DFT results

| crystal | symmetry | system | theory | remark | result | expt. |
|---|---|---|---|---|---|---|
| CaAu4In2 | I4/mmm | - | hybrid DFT (HSE06) | - | computed band gap E_g 0.00 eV | - |
| Ag6 Ge1 O8 S1 | I4_1/amd | [100]–[001] shear strain: +4.5% | DFT (r2SCAN) | - | energy difference ΔE with respect to the unstrained lattice 2.360 meV/atom; shear stress 1.217 GPa | - |
| Co3 Fe1 | Pmmn | - | PBEsol+DMFT | - | largest long-lived d-shell local moment in the paramagnetic state 1.445 μ_B; max. instantaneous d moment 2.223 μ_B; quasiparticle mass enhancement factor m*/m_b 2.146 | - |
| Ag1 Cu1 In1 | P-6m2 | 9 GPa | PET-MAD-S 1.6 (machine-learned potential) | - | atomic volume 15.7 Å³/atom | - |
| ScMnAu2 | P4/mmm | on the lattice of ScMnPt2 | MS1 | - | density of electronic states g(E) within roughly 0.2 eV on either side of the Fermi level 0.619 states/eV per atom; Fermi-surface average of v_F 5.404 10⁵ m/s; spin polarization around the Fermi energy -16.76 %; largest local magnetic moment (spin contribution) 3.710 μ_B | - |
| NaCoC4O4 | I-4m2 | - | hybrid DFT (HSE06) | - | atomic volume 15.7 Å³/atom | NaCoC4O4 (Pbcm): volume 17.49 Å³/atom (diffraction) |
| ordered BeSiSb0.5As1.5 | C2 | - | DFT (PBEsol) | - | hole effective mass (harmonic mean over directions) 0.196 m0; median photon energy of the optical transitions 3.961 eV | - |
| Pd3 S5 Se1 | R3 | using the Pt3SeS5 cell parameters | rev-vdW-DF2 | - | density of electronic states g(E) within roughly 0.2 eV on either side of the Fermi level 0.330 states/eV per atom | - |
| ordered Hf0.5Zr0.5Fe2 | P-3m1 | using the HfTiFe4 cell parameters | DFT (r2SCAN) | - | transverse acoustic velocity v_T in polycrystalline form 3.150 km s⁻¹; Θ_D (elastic) 434.0 K | - |
| Co1 Ru5 Ta2 | P4/mmm | (100)-plane biaxial strain: -3% | DFT (PBEsol) | - | density of electronic states g(E) within roughly 0.2 eV on either side of the Fermi level 1.084 states/eV per atom; energy difference ΔE with respect to the unstrained lattice 31.71 meV/atom; half-trace of the in-plane stress tensor (compression negative) -12.26 GPa | - |
| ordered Zr0.5Ti0.5SeTe | P3m1 | 1.5 GPa | r2SCAN+D3(BJ) | - | computed band gap E_g 0.00 eV | - |
| Ag1 Pd1 Ti8 Zn2 | I4/mmm | - | PET-MAD-S 1.6 (machine-learned potential) | doubtful: it relaxed to a cell whose proportions differ from the given one's by over 8% | atomic volume 16.4 Å³/atom | - |
| In3 Pt4 Sn1 | I4/mmm | - | DFT (PBEsol) | - | mass density 14.61 g/cm³; mean nearest-neighbor separation 2.836 Å; a-axis lattice constant 4.654 Å; unit-cell edge length c 13.05 Å; mean distance d_avg of the 8 nearest atoms from the Sn site 2.843 Å | - |
| As4 Cd1 Cu1 Ge2 | I-4 | - | hybrid DFT (HSE06) | - | computed band gap E_g 0.00 eV | - |
| Cs2 F5 W1 | P4/mmm | - | DFT (r2SCAN) | doubtful: a missing or small moment may come from starting with too little spin, or none | formation energy from the elements -2.48 eV atom⁻¹ | - |
| Ti2Mo2CN | Imm2 | -3% biaxial strain in the (100) plane | PET-MAD-S 1.6 (machine-learned potential) | - | atomic volume 11.9 Å³/atom | - |
| Cu1 P2 Ti6 | P-62m | - | hybrid DFT (HSE06) | - | atomic volume 14.8 Å³/atom | - |
| nitrogen | R-3c | - | DFT-LDA | - | atomic volume 15.5 Å³/atom | - |
| As3 Ga6 In1 Sb4 | R3m | - | optB86b-vdW | doubtful: it includes the strain energy of another functional's geometry | formation energy from the elements -0.14 eV atom⁻¹ | - |
| ordered Ta0.125Nb0.875 | I4/mmm | - | DFT (PBEsol) | - | C33 270.6 GPa; C44 23.93 GPa; polycrystalline Poisson's ratio ν (Hill average) 0.411; longitudinal wave velocity of the polycrystalline aggregate 4.864 km s⁻¹; transverse acoustic velocity v_T in polycrystalline form 1.888 km s⁻¹; Θ_D (elastic) 245.3 K | - |
| Cd2 S7 Zn5 | R3m | - | DFT-LDA | doubtful: it includes the strain energy of another functional's geometry | formation energy from the elements -0.80 eV atom⁻¹ | - |
| Ti2ZrSe5Te | P3m1 | +1.5% biaxial strain in the (0001) plane | optPBE-vdW | - | computed band gap E_g 0.00 eV | - |
| GaScBi2 | Ama2 | - | DFT (PBEsol) | - | mass density 7.925 g/cm³; mean nearest-neighbor separation 2.765 Å; a-axis lattice constant 8.811 Å; lattice parameter b 10.84 Å; unit-cell edge length c 9.350 Å; mean distance d_avg of the 4 nearest atoms from the Sc site 3.008 Å | - |
| Ag5 Ti2 | R-3m | 12 GPa | LAK | - | computed band gap E_g 0.00 eV | - |
| Cd1 Hf1 Mg1 O4 | Imma | - | hybrid DFT (HSE06) | doubtful: it includes the strain energy of another functional's geometry | formation energy from the elements -2.72 eV atom⁻¹ | - |
| NiCoSn4 | I422 | - | DFT (PBEsol) | - | atomic volume 18.0 Å³/atom | - |
| Ca3ScNP2 | Immm | - | r2SCAN+rVV10 | - | computed band gap E_g 0.65 eV | - |
| C5 Ru1 Se5 | C2/c | - | hybrid DFT (HSE06) | - | computed band gap E_g 1.79 eV | - |
| ordered Ba0.5Ca1.5Rh3Cu | R3m | - | hybrid DFT (HSE06) | - | atomic volume 18.0 Å³/atom | - |
| Al5 Co4 Mo1 | P4/mmm | - | optPBE-vdW | - | density of electronic states g(E) within roughly 0.2 eV on either side of the Fermi level 0.680 states/eV per atom | - |
| zirconium digermanide | P6_222 | - | hybrid DFT (HSE06) | - | formation energy from the elements -0.56 eV atom⁻¹ | - |
| Ag1 Se8 Y5 | I-4 | - | DFT-LDA | - | median photon energy of the optical transitions 3.898 eV | - |